Calculations on ordered GeS₀.₅Se₀.₅ in Amm2, No. 38 with rev-vdW-DF2 yield a formation enthalpy of -0.26 eV/atom.

Calculations on β-Mg₃As₂ with r2SCAN meta-GGA yield a formation enthalpy of -0.77 eV/atom. When Mg3As2 (phase not stated) is measured, the formation enthalpy is -371.5 kJ/mol, or -0.7701 eV/atom (298 K).

Calculations on Fe₅Co₂Pd₂Ni in Amm2, No. 38 with GGA-PBEsol yield a formation enthalpy of 0.05 eV/atom.

With rVV10, we obtain for GeSc₄Te₇ in P-3m1, No. 164 a formation enthalpy of -0.96 eV/atom.

With GGA-PBE, we obtain for NaBiZrTiO6 in Cm a formation enthalpy of -2.47 eV/atom.

With DFT-LDA, we obtain for ordered GeSe₀.₅Te₀.₅ in R-3m, No. 166 (remark: doubtful: it includes the strain energy of another functional's geometry) a formation enthalpy of -0.13 eV/atom.

Calculations on Ti₃Ta₂Pt₄Cu in P4mm, No. 99 with GGA-PBEsol yield a formation enthalpy of -0.65 eV/atom.

Calculations on Pb₂HfNbO₆ in P4/mmm, No. 123 with GGA-PBEsol yield a formation enthalpy of -2.35 eV/atom.

With MACE-MPA-0 (machine-learned potential), we obtain for PtCuTi in F-43m a formation enthalpy of -0.15 eV/atom.

Calculations on Sc4C2Ge in R3m with DFT-LDA yield a formation enthalpy of -0.20 eV/atom.

Calculations on KNbO₃ in Pm-3m, No. 221 with GGA-PBE yield a formation enthalpy of -2.50 eV/atom. As measured, KNbO3 (orthorhombic perovskite, Amm2) has a formation enthalpy of -1336 kJ/mol (powder, 298 K, oxide melt solution calorimetry with thermochemical cycle).

With r2SCAN meta-GGA, we obtain for NaAgSe in P4/nmm, No. 129 a formation enthalpy of -0.75 eV/atom.